r2SCAN, of the electrons alone, at long wavelengths gives Hf2Cl7 (space group C2) a refractive index n of 1.926 and a birefringence of 0.560. HSE06 hybrid DFT gives SbOI (space group Pnma) a calculated energy gap of 2.76 eV. linear response in PBEsol predicts that Heusler LiAg2In (space group Fm-3m) has an electron-phonon coupling constant λ of 0.41. Measurements on BiNbO4 (P-1) find an optical gap of 3.36 eV (at an unstated temperature, by diffuse reflectance, on a polycrystal). HSE06 hybrid DFT predicts that BiNbO4 (space group P2/c) has a calculated lowest direct bandgap of 3.32 eV. r2SCAN meta-GGA predicts that Rb2LiGaF6 (space group Fm-3m) has a magnetic moment per atom of 0.00 μ_B/atom. r2SCAN+rVV10 predicts that TiO2 (space group Pmmn) has a lowest optical phonon frequency at Γ of 107 cm-1, a highest Γ-point phonon frequency including LO–TO splitting of 923 cm-1 and a smallest principal static dielectric constant of 6.47. r2SCAN+rVV10 gives BaY2Se4 (space group Pnma) a lowest optical phonon frequency of 40 cm-1 and a highest Γ-point phonon frequency including LO–TO splitting of 247 cm-1. vdW-DF-cx predicts that Tl2SbF5 (space group I4mm) has a density of 6.48 g/cm3.